Simulation summary

Formula, Space group, System, Theory, Remark, Result, experiment
B2 CoGa, Pm-3m, +4.5% shear strain between [001] and [110], DFT (PBEsol), -, calculated band gap 0.00 eV, -
Hg3S2Se, Immm, -, r2SCAN meta-GGA, -, density of states within about 0.2 eV of the Fermi level 0.428 states/eV per atom; shear modulus (Hill average) 17.30 GPa; Young's modulus (Hill average) 48.08 GPa; Poisson's ratio (Hill average) 0.390; longitudinal speed of sound in a polycrystal 3.187 km/s; transverse speed of sound in a polycrystal 1.356 km/s, -
VPdNi2Ge2, P4mm, -, rMS-RPBEl, -, density of states within about 0.2 eV of the Fermi level 0.855 states/eV per atom, -
Ag3Al2GaLi3Sc3, Imm2, -, r2SCAN meta-GGA, -, energy of formation -0.38 eV per atom, -
scheelite-type scandium vanadate, -, -0.75% biaxial strain in the (001) plane, WC, -, "energy relative to the unstrained cell 1.316 meV/atom; mean in-plane stress, positive in tension -2.764 GPa", -
TaMo3N4, P-3m1, -, r2SCAN meta-GGA, -, density 10.71 g/cm³; mean distance to the nearest neighbour 2.166 Å; lattice constant a 2.858 Å; lattice constant c 11.50 Å; mean distance from the Ta site to its 6 nearest neighbours 2.247 Å, -
ordered TiGe0.25Si1.75, P4mm, -, MACE-MPA-0 (machine-learned potential), -, energy of formation -0.36 eV per atom, -
GeMo2O8Sn, Imm2, -, optB86b-vdW, not the ground state, net moment 0.31 μB per atom, -
Pb6S5Se, C2/m, -, HSE06 hybrid DFT, without LO-TO splitting, top optical phonon 224 cm⁻¹, -
HgB2C8N8, P-3m1, +1.5% biaxial strain in the (0001) plane, PBEsol+D3, -, calculated smallest direct gap 4.682 eV, -
RuB, P-6m2, +1.2% biaxial strain in the (11-20) plane, DFT (PBEsol), -, volume 10.1 Å³ per atom, -
Mo3Sn, Pm-3n, on the lattice of Mo3Al, HISS, -, calculated band gap 0.00 eV, -
MgSe (magnesium selenide), P4_2/mnm, at 3 GPa, DFT-LDA, -, volume 24.7 Å³ per atom, -
β-HfMo2O8, C2/c, +2% biaxial strain in the (001) plane, r2SCAN meta-GGA, doubtful: two programs disagree under PBEsol, lattice constant b 8.038 Å, "HfMo2O8 (C2/c): a = 11.414, b = 7.91, c = 7.439 Å (powder X-ray diffraction, on the paper's own axes)"
Ag2AuPd5, P2/m, -, r2SCAN meta-GGA, -, density 12.45 g/cm³; mean distance to the nearest neighbour 2.801 Å; lattice constant a 4.866 Å; lattice constant b 2.804 Å; lattice constant c 9.371 Å; β of the conventional cell 99.71 °, -
BiInO2Y6, Fm-3m, -, DFT-LDA, -, volume 20.5 Å³ per atom, -
KNb2O6Sr, P4/mmm, -, HSE06 hybrid DFT, without LO-TO splitting, top optical phonon 755 cm⁻¹, -
wurtzite indium(III) antimonide, -, -4.5% biaxial strain in the (0001) plane, r2SCAN meta-GGA, -, volume 32.9 Å³ per atom, unstrained InSb (F-43m): volume 34.12 Å³/atom (diffraction)
BiPtTe, Pmn2_1, "+2.4% uniaxial strain along [001], other dimensions held", DFT (PBEsol), without LO-TO splitting, top optical phonon 153 cm⁻¹, -
Al4As2InP3, Imm2, "-3.6% biaxial strain in the (001) plane, other dimensions held", HSE06 hybrid DFT, without LO-TO splitting, top optical phonon 493 cm⁻¹, -
CdMgSSe, P3m1, -, PET-OMat-S (machine-learned potential), -, lowest optical phonon at the zone centre (negative if imaginary) 59.40 cm⁻¹; mean lattice thermal conductivity at 300 K 8.470 W/(m K); lattice thermal conductivity across the c axis at 300 K 9.270 W/(m K); lattice thermal conductivity along the c axis at 300 K 6.869 W/(m K); mean lattice thermal conductivity at 300 K with a single isotope of each element 8.745 W/(m K), -
B19 IrW, Pmma, "-2.25% biaxial strain in the (010) plane, other dimensions held", r2SCAN meta-GGA, -, "density of states within about 0.2 eV of the Fermi level 0.559 states/eV per atom; mean Fermi velocity 6.282 10⁵ m/s; energy relative to the unstrained cell 44.27 meV/atom; mean in-plane stress, positive in tension -22.49 GPa", -
LaLuMg3Sc, I4/mmm, -, HISS, -, density of states within about 0.4 eV of the Fermi level 0.790 states/eV per atom, -
Se4SnTi, P222_1, -, HSE06 hybrid DFT, -, calculated band gap 1.92 eV, -